Calculations on NbTi2Te6 [C2/m] with LDA yield a theoretical bandgap energy of 0.0 eV.
Calculations on CaLaIrZn [Amm2, #38] (-2.25% uniaxial strain parallel to [001]) with TM yield a theoretical bandgap energy of 0.0 eV.
Calculations on Hf3NbC2Si2 [P-6m2, #187] with PBEsol yield a theoretical bandgap energy of 0.0 eV.
With r2SCAN+SOC, we obtain for PdSe2 [Pa-3] (at 15 GPa) a theoretical bandgap energy of 0.0 eV. Experimentally, PdSe2 (Pbca) at ambient pressure has a band gap of 0.4 eV (thermal gap).
Calculations on C16H4Cl4N4 [P-1, #2] (biaxially strained by +0.5% in the (001) plane) with PBE0 yield a theoretical bandgap energy of 3.0 eV.
With BEEF-vdW, we obtain for Ge4SnSTe4 [R-3m, #166] (at 1 gigapascals) a theoretical bandgap energy of 0.2 eV.
Calculations on NbMoN2 [P-6m2, #187] with GW (G0W0@PBEsol) yield a theoretical bandgap energy of 0.0 eV.
With HISS, we obtain for CH3N3O2Se [P-1, #2] a theoretical bandgap energy of 5.8 eV.
With PBEsol, we obtain for Y2FeO4 [I4/mmm, #139] (at 2 gigapascals) a theoretical bandgap energy of 0.0 eV.
Calculations on ordered Zr0.75Ti0.25Se2 [Cmmm, #65] (-1.5% uniaxial strain parallel to [010]) with AM05 yield a theoretical bandgap energy of 0.0 eV.
Calculations on ScBiO3 [Cc, #9] (at 2.5 gigapascals) with HSE06 yield a theoretical bandgap energy of 3.7 eV.
Calculations on Ga2NP [Pmma, #51] with HSE06+D3(BJ) (remark: doubtful: the cells may differ in a second way, such as a distortion that only some of them made, so their differences needn't come from the stated change) yield a theoretical bandgap energy of 0.4 eV.
With HSE06, we obtain for Co4Pt5Cu [P4/mmm, #123] (biaxially strained by +1% in the (001) plane) a theoretical bandgap energy of 0.0 eV.
With GLLB-SC, we obtain for Pb2Mg2SSe3 [P3m1] (on the lattice of Pb2Cd2SSe3) a theoretical bandgap energy of 2.5 eV.
With HSE12s+SOC, we obtain for PtPd2Au [P4/mmm, #123] a theoretical bandgap energy of 0.0 eV.
Calculations on Sc6WO12 [R-3, #148] (biaxially strained by -2.4% in the (0001) plane) with DSH yield a theoretical bandgap energy of 5.5 eV.
With PBEsol, we obtain for Pb2FeNbO6 [Fm-3m, #225] (+2.4% [110] uniaxial strain, lateral dimensions fixed) (remark: not the ground state; doubtful: two programs disagree under PBEsol) a theoretical bandgap energy of 0.0 eV. In the lab, unstrained PbFe0.5Nb0.5O3 (perovskite, Cm) shows a band gap of 2.55 eV (powder, UV-Vis spectroscopy).
With r2SCAN0, we obtain for CZTS [I-4, #82] (at 8 gigapascals) a theoretical bandgap energy of 2.6 eV.
With vdW-DF2, we obtain for MnPt7 [Cmmm, #65] a theoretical bandgap energy of 0.0 eV.
With v2-sregTM, we obtain for CrSn2 [P6222, #180] ((0001) biaxial strain, ε∥ = +1.5%, ε⊥ = 0) a theoretical bandgap energy of 0.0 eV.
Calculations on GeSi7C2 [Cm] with HSE06 (remark: doubtful) yield a theoretical bandgap energy of 0.4 eV.
With HSE06, we obtain for VCu3 [Pm-3m] a theoretical bandgap energy of 0.0 eV.
With r²SCAN, we obtain for Tc3Si2Te6 [P-31c, #163] (at the lattice parameters of Mn3Si2Te6) (remark: doubtful: a missing or small moment may come from starting with too little spin, or none) a theoretical bandgap energy of 0.0 eV.
With r2SCAN+D3(BJ), we obtain for C6H5I2N [P212121, #19] (biaxially strained by +2% in the (010) plane) a theoretical bandgap energy of 3.0 eV.